Computed values

| crystal | symmetry | system | theory | remark | result | observed |
|---|---|---|---|---|---|---|
| titania (anatase) | - | uniaxial strain ε = +1% along [110] | GW (G₀W₀@PBEsol) | - | calculated band gap 3.57 eV | unstrained TiO2 (anatase, I41/amd): band gap 3.2 eV |
| PbGa2Te4 | I-4m2, No. 119 | - | PBEsol | - | volume 30.8 Å³ per atom | - |
| ordered Mo0.5W0.5STe | P-6m2, No. 187 | - | MACE-MPA-0+D3(BJ) (machine-learned potential) | - | lowest optical phonon at the zone centre (negative if imaginary) 16.32 cm⁻¹ | - |
| Zr2Ti2NbN5 | C2/m, No. 12 | -3% isotropic strain within the (001) plane | LDA (VWN) | - | density of states within about 0.2 eV of the Fermi level 0.378 states/eV per atom | - |
| SrGa2ZrO6 | R32, No. 155 | - | PBEsol | - | volume 11.1 Å³ per atom | - |
| La2CrO6 | I-42m, No. 121 | -1.5% isotropic strain within the (001) plane | PBEsol | doubtful | mean electron mass 1.42 electron masses | - |
| Ruddlesden–Popper Li2SrNb2O7 | Cmcm, No. 63 | uniaxial strain ε = -0.5% along [010] | PBEsol | - | energy relative to the unstrained cell 0.230 meV/atom; uniaxial stress, positive in tension -1.123 GPa | - |
| antifluorite Mg2Sn | Fm-3m | - | CHGNet 0.3.0 (machine-learned potential) | - | longitudinal speed of sound in a polycrystal 3.536 km/s; transverse speed of sound in a polycrystal 1.084 km/s; elastic Debye temperature 123.6 K | Debye temperature 340 K (from elastic constants, from measured elastic constants) |